Compound	Symmetry	Functional	Computed E_gap [eV]	lab value
TlAlMo₂O₈	P3̄m1, No. 164	DD-r2SCANH with spin-orbit coupling	6.59	-
Ba₃SnSi₂O₉	C2/c, No. 15	r2SCAN+rVV10	3.57	-
Hf₄TeSe	P6̄m2, No. 187	r²SCAN	0.00	-
Li₂GeSeS₂	Cmc2₁, No. 36	HSE06	3.22	-
ThAu₂P₂	I4₁/amd, No. 141	HSE06	0.00	-
NaNb3O8	Cm	DD-r2SCANH with spin-orbit coupling	3.99	-
Ra₂CaCl₆	P6̄2m, No. 189	HSE06	5.44	-
BaCa₂H₆	P6̄2m, No. 189	r²SCAN	3.35	-
NaLiAs₂Se₄	Pc, No. 7	DD-RSH-CAM with spin-orbit coupling	1.65	-
RbLaS₂	R3̄m, No. 166	DD-r2SCANH with spin-orbit coupling	4.26	RbLaS2 (R-3m): band gap 3.84 eV (doped, band edge in photoluminescence excitation)
NaSbO₂	C2/c, No. 15	DD-r2SCANH with spin-orbit coupling	3.23	-
CdZr(BO₃)₂	R3̄, No. 148	DD-r2SCANH with spin-orbit coupling	7.18	-
NbS₂Cl₂	P1̄, No. 2	HSE06	2.52	NbS2Cl2 (C2/m): band gap 1.89 eV (single crystal, 298 K, indirect, optical absorption)
Na2BaSiO4	I-42m	GGA-PBEsol	4.04	-
KBa₃Ge₄	P2/m, No. 10	r²SCAN	0.00	-
Cs₂NiCl₆	Fm3̄m, No. 225	DD-r2SCANH with spin-orbit coupling	2.90	-
Yb₂TlGe₂	P4/mbm, No. 127	r²SCAN	0.00	-
GdRhSnH2	P63/mmc	r²SCAN	0.00	-
RbScP₂O₇	R3m, No. 160	r²SCAN	5.00	-
Pb3Ti2O7	Imm2	HSE06	3.32	-
WTeBr₄	I4, No. 79	r2SCAN+D4	1.24	-
wolframite-type InVO₄	-	HSE06	3.04	-
Na₂PtTe₂	Cmc2₁, No. 36	HSE06	1.43	-
CsHBrCl	Pmmn, No. 59	HSE06	5.86	-
NbIBrCl3	P21	r2SCAN+rVV10	1.72	-
Sb₄Te₃	R3m, No. 160	rev-vdW-DF2	0.00	-
Sr2PtH4	I4/mmm	GGA-PBEsol	0.00	-
rhombohedral KNbO₃	-	HSE06	3.68	-
Li₂B₃N₃Br₂	P321, No. 150	rev-vdW-DF2	3.73	-
SrCa₂Mg₆N₆	P3̄1m, No. 162	HSE06	3.11	-
BeTe	F-43m	r²SCAN	2.38	band gap 2.8 eV (indirect)
ScOCl	P4/nmm, No. 129	HSE06	5.67	-